Simulation summary

[r2SCAN] IrPTe in P2_13, No. 198, Vac(Ir)^{0}, 24-atom cell, from the pure elements: formation energy E_f = 4.47 eV
[WC] LuSeO3Cl in Pnma, No. 62, N(O) (2-fold site), 1 in 12: total magnetization of the cell = 1 μ_B, largest single-site spin moment (m_max) = 0.736 μ_B
[r2SCAN] Al2O3 in Pm, No. 6, Vac(Al)^{0} (site 5 of 6), 30-atom cell: total magnetization of the cell = 3 μ_B, largest single-site spin moment (m_max) = 0.642 μ_B
[PBEsol] Co2Y2Mg3 in P2/m, No. 10: atomic volume = 21.0 A^3/atom
[r2SCAN+D3(BJ)-ATM] rhombohedral NbKO3 in R3m, No. 160, S(O), 1 in 21: substitution energy E_sub = 3.86 eV
[mBEEF] LiFeAs2O7 in C2: largest single-site spin moment (m_max) = 4.172 μ_B [expt.: ordered moment 4.28 μB (for Fe, incommensurate spiral structure, neutron powder diffraction)]
[PBEsol] LuYO3 in Cm, No. 8, Ti(Lu) (site 2 of 3), 1 in 6: substitution energy E_sub = 2.54 eV
[r2SCAN] ordered In0.6Ga0.4P in Cm, No. 8: atomic volume = 23.5 A^3/atom
[HSE06] BaAu2SnSe2S2 in C2: atomic volume = 28.9 A^3/atom
[PBEsol] BiSn2Cu3 in P6_3/mmc, No. 194, In(Sn), 1 in 12: substitution energy E_sub = 0.13 eV
[PBEsol] Ni3Ta2 in P4/nmm, No. 129: atomic volume = 13.3 A^3/atom
[LDA] (11-20) IrB3 surface in P6_3/mmc, No. 194, 7.3 Å film (remark: doubtful: it includes the strain energy of another functional's geometry): specific surface energy = 2.36 J/m²
[PBEsol] TiGe2 in P6_222, No. 180: atomic volume = 15.5 A^3/atom [expt.: TiGe2 (Fddd): volume 15.97 Å³/atom (diffraction)]
[HSE06] FeNaO2 in Pc, No. 7, F(O) (site 2 of 2), 1 in 16 (remark: doubtful: the result may have an error that comes from the set-up or the analysis): average distance from the impurity site to the 2 nearest atoms = 2.076 Å
[PBEsol] Ge6SiC in R3m, (11-20) surface, 7.6 Å film (remark: doubtful: the gap is so narrow that the bands may be crossed or inverted): calculated E_g = 0.08 eV
[r2SCAN] CuNi3 in P4/mmm, No. 123: mean density of states in a window of roughly ±0.2 eV centred on E_F = 0.962 states/eV per atom, Fermi velocity averaged over the Fermi surface = 3.039 10⁵ m/s, spin polarisation of the electronic states near the Fermi level = -67.38 %, largest single-site spin moment (m_max) = 0.777 μ_B
[PET-MAD-S 1.6 (machine-learned potential)] Ag8Y in I4/mmm, No. 139: single-crystal elastic constant C44 = 36.95 GPa, ν_VRH = 0.359, polycrystalline P-wave velocity = 3.558 km s⁻¹, speed of sound (shear waves, polycrystal) = 1.668 km s⁻¹, θ_D from the mean sound velocity = 211.0 K
[HSE06] LuF3 in Pm-3m, neutral F vacancy, 32-atom cell (remark: doubtful: the result may have an error that comes from the set-up or the analysis): largest single-site spin moment (m_max) = 0.043 μ_B
[PET-OMat-S (machine-learned potential)] PdGeSe in Pca21: atomic volume = 19.2 A^3/atom
[PET-OMat-S (machine-learned potential)] In2EuO4 in C2/m, No. 12: atomic volume = 16.0 A^3/atom
[PBEsol] Pt3Ag2 in R-3m, (0001) surface, 11.7 Å film: mean density of states in a window of roughly ±0.2 eV centred on E_F = 0.582 states/eV per atom
[HSE06] SiTe in P-3m1, sheet, 4 layers: E_vac − E_F = 3.76 eV
[PBEsol+SOC] P2S7 in P-1, No. 2, Vac(P)^{0} (site 1 of 2), 36-atom cell: total magnetization of the cell = 1.006 μ_B, largest single-site spin moment (m_max) = 0.294 μ_B, maximum on-site orbital magnetic moment (absolute value) = 0.005 μ_B
[SOGGA] (100) Ni2NpGe2 surface in I4/mmm, No. 139, 6.0 Å film (remark: not the ground state): E_vac − E_F = 3.95 eV
[SCAN+rVV10] Sn3Se4, isolated sheet: mean density of states in a window of roughly ±0.4 eV centred on E_F = 0.425 states/eV per atom
[r2SCAN] anatase (TiO2), Rh(Ti), 1 in 10: total magnetization of the cell = 1 μ_B
[HSE12s] ordered In0.6Al0.4Sb in I-4m2, No. 119: calculated lowest direct band-gap energy E_dir = 1.015 eV
[PBEsol] (110) Al4Pd5Ta surface in P4/mmm, No. 123, 6.3 Å film: specific surface energy = 1.59 J/m²
[PET-OMat-S (machine-learned potential)] (001) Cu2Co surface in I4/mmm, No. 139, 5.5 Å film: specific surface energy = 1.60 J/m²
[HSE06] CaMgSc4O8 in R3m, neutral O vacancy (next to 1 Ca, 1 Mg and 2 Sc), 28-atom cell, from the pure elements: formation energy E_f = 6.66 eV
[PBEsol] Cd3Hg2S4Te in Imm2, neutral Te-on-Hg antisite (next to 4 S), 30-atom cell: calculated occupied-unoccupied gap = 0.041 eV
[MACE-MPA-0 (machine-learned potential)] CuTa4Te4Se4 in I-4m2, No. 119, W(Ta), 1 in 8: substitution energy E_sub = 0.96 eV